DFT results

As measured, CaCu2O3 (Pmmn) has an ordered moment of 0.2 μB (for Cu).
Task: estimate the r²SCAN result for CaCu2O3 (space group Pmmn).
Answer: maximum atomic magnetic moment μ_max 0.51 Bohr magnetons, μ0M 0.00 T and energy by which FM order is favored over the best competing order -116 meV per magnetic atom

Task: estimate the r²SCAN result for Mg6MnO8 (space group Fm-3m).
Answer: maximum atomic magnetic moment μ_max 2.54 Bohr magnetons, μ0M 0.00 T and energy by which FM order is favored over the best competing order -2 meV per magnetic atom

Task: estimate the r²SCAN+U result for Cr2V3O6 (space group C2/m).
Answer: maximum atomic magnetic moment μ_max 2.39 Bohr magnetons and energy by which FM order is favored over the best competing order -225.5 meV per magnetic atom

Task: estimate the r²SCAN result for CrVF4 (space group C2/m).
Answer: maximum atomic magnetic moment μ_max 3.10 Bohr magnetons, μ0M 0.00 T and energy by which FM order is favored over the best competing order -3.5 meV per magnetic atom

Task: estimate the HSE result for Ba2SnTcO6 (space group P4/mmm).
Answer: maximum atomic magnetic moment μ_max 1.67 Bohr magnetons, μ0M 0.00 T and energy by which FM order is favored over the best competing order -218 meV per magnetic atom

Q: What does r²SCAN+rVV10 give for quaternary Heusler TiVCrAl?
A: The maximum atomic magnetic moment μ_max is 3.14 Bohr magnetons, the μ0M is 0.00 T and the energy by which FM order is favored over the best competing order is -587 meV per magnetic atom.

Task: estimate the r²SCAN result for NaMoSi2O6 (space group P-1).
Answer: maximum atomic magnetic moment μ_max 1.24 Bohr magnetons, μ0M 0.00 T and energy by which FM order is favored over the best competing order -168 meV per magnetic atom

Task: estimate the r²SCAN result for Al3CrV2O12 (space group C2/m) (remark: the magnetic order is undecided).
Answer: maximum atomic magnetic moment μ_max 0.77 Bohr magnetons, μ0M 0.06 T and energy by which FM order is favored over the best competing order 0.0 meV per magnetic atom

Task: estimate the GGA-PBE result for CaTiF5 (space group C2/c).
Answer: maximum atomic magnetic moment μ_max 0.68 Bohr magnetons, μ0M 0.11 T and energy by which FM order is favored over the best competing order 0.0 meV per magnetic atom

Q: What does r²SCAN give for LiNiN (space group Pmc21)?
A: The maximum atomic magnetic moment μ_max is 0.83 Bohr magnetons, the μ0M is 0.00 T and the energy by which FM order is favored over the best competing order is -93 meV per magnetic atom.

Q: What does r²SCAN give for NaVH4 (space group P4mm)?
A: The maximum atomic magnetic moment μ_max is 1.11 Bohr magnetons, the μ0M is 0.00 T and the abs(P(EF)) is 16 %.

Q: What does r²SCAN give for Y2ScGe2 (space group Immm)?
A: The maximum atomic magnetic moment μ_max is 0.29 Bohr magnetons, the μ0M is 0.00 T, the abs(P(EF)) is 0.0 % and the energy by which FM order is favored over the best competing order is -49 meV per magnetic atom.